First-principles data

Formula	Space group	measured	Method	Result
(3 0 1)-oriented UPt₂Zn₄ surface	P4₂/mnm, no. 136	-	r²SCAN	surface energy σ 1.31 J/m2
(0 0 1)-oriented Pd₄AlSb surface	Pnma, no. 62	-	r²SCAN	work function Φ 4.67 eV
BeGeN₂	Pna2₁, no. 33	-	r²SCAN	ε_∞ (r2SCAN) 4.94
zirconium monotelluride	P4/nmm, no. 129	-	r2SCAN+D4	density ρ 7.08 g/cm3; DOS at the Fermi level 0.377 per eV per atom
(1 0 1)-oriented ditantalum silicide surface	I4/mcm, no. 140	-	r²SCAN	work function Φ 3.98 eV
La₃V₂N₆	I4/mmm, no. 139	volume 14.01 Å³/atom (diffraction)	r²SCAN	average volume per atom 13.8 Å3/atom
ZnAl₂GeN₄	I4̄2m, no. 121	-	r²SCAN	density ρ 4.73 g/cm3; formation energy with respect to competing phases 9 meV/atom; cohesive energy 4.93 eV atom⁻¹
mullite-type Bi₂Al₄O₉	-	-	DD-r2SCANH with spin-orbit coupling	calculated band gap 4.95 eV